Calculated properties

## CsCuC2 (P42/mmc, tetragonal)
DFT (r2SCAN) results
total (electronic + ionic) dielectric constant: 6.8

## NiScTeO6 (P42nm, tetragonal)
r²SCAN+U and HSE06 results
total (electronic + ionic) dielectric constant: 13.2

## CaNiVO(PO4)2 (Pnma, orthorhombic)
r²SCAN+U and HSE06 results
total (electronic + ionic) dielectric constant: 9.7

## Ho(OH)2Cl (P21/m, monoclinic)
r²SCAN and r²SCAN+rVV10 results
total (electronic + ionic) dielectric constant: 9.5

## Ag2CuPO4 (P1, triclinic)
DFT (r2SCAN) results
total (electronic + ionic) dielectric constant: 10.5

## Mn2Zr3Se8 (C2/m, monoclinic)
r²SCAN+rVV10 and PBEsol+U results
total (electronic + ionic) dielectric constant: 36.2

## Ca3SeS2 (P-3m1, trigonal)
DFT (r2SCAN) results
total (electronic + ionic) dielectric constant: 11.0

## La2MgTiO6 (P21/c, monoclinic)
DFT (r2SCAN) results
total (electronic + ionic) dielectric constant: 32.0
experimental value: static permittivity = 27.6 (powder, microwave resonator)

## SrSb2F12 (P-1, triclinic)
r²SCAN and r²SCAN+rVV10 results
total (electronic + ionic) dielectric constant: 6.5

## PbC10N2H8Br2 (C2/m, monoclinic)
r²SCAN and r²SCAN+rVV10 results
total (electronic + ionic) dielectric constant: 6.3

## Zn2MnF6 (R3, rhombohedral)
r²SCAN+U and HSE06 results
total (electronic + ionic) dielectric constant: 6.3

## BiNiO3 (R3, rhombohedral)
r²SCAN+U and HSE06 results
total (electronic + ionic) dielectric constant: 19.1

## Ba2HfO4 (I4/mmm, tetragonal)
DFT (r2SCAN) results
total (electronic + ionic) dielectric constant: 29.1

## Mn4SnO8 (C2/m, monoclinic)
r²SCAN+U and HSE06 results
total (electronic + ionic) dielectric constant: 12.0

## HgZnTe2 (I-42d, tetragonal)
r²SCAN and r²SCAN+rVV10 results
total (electronic + ionic) dielectric constant: 15.7

## RbErS2 (R-3m, rhombohedral)
r²SCAN and r²SCAN+rVV10 results
total (electronic + ionic) dielectric constant: 10.8

## BaSr(SeO3)2 (R-3)
DFT (r2SCAN) results
total (electronic + ionic) dielectric constant: 10.5

## Ag3InTiSe4 (P-43m, cubic)
r²SCAN and r²SCAN+rVV10 results
total (electronic + ionic) dielectric constant: 11.0

## KH4C2PO6 (P21, monoclinic)
DFT (r2SCAN) results
total (electronic + ionic) dielectric constant: 4.9

## BaAg2GeS4 (I222, orthorhombic)
DFT (r2SCAN) results
total (electronic + ionic) dielectric constant: 11.7

## Ge8Te7Se (R3m, rhombohedral)
r²SCAN and r²SCAN+rVV10 results
total (electronic + ionic) dielectric constant: 80.1

## cavoite (CaV3O7)
PBEsol+U results
total (electronic + ionic) dielectric constant: 8.1

## Ba2ScInS5 (Cmc21, orthorhombic)
r²SCAN and r²SCAN+rVV10 results
total (electronic + ionic) dielectric constant: 13.9

## PtSnF6 (C2/m, monoclinic)
r²SCAN and r²SCAN+rVV10 results
total (electronic + ionic) dielectric constant: 5.2